First-principles data

Crystal  Symmetry  Case  Method  Atomic volume [Å³/atom]  expt.
monoclinic tin dioxide (SnO2)  Cc, #9  -  MACE-MPA-0+D3(BJ) (machine-learned potential)  21.7  SnO2 (P42/mnm): volume 11.92 Å³/atom (diffraction)
monoclinic LaYSbSe  P2/m, #10  -  PET-OMat-S (machine-learned potential)  29.5  -
tetragonal CaPb2SnTe4  P4/mmm, #123  under biaxial strain of -1.2% in the (001) plane  MACE-MPA-0 (machine-learned potential)  33.5  -
cubic Mg6SnPbNF  F-43m, #216  -  SevenNet-0 (machine-learned potential)  18.0  -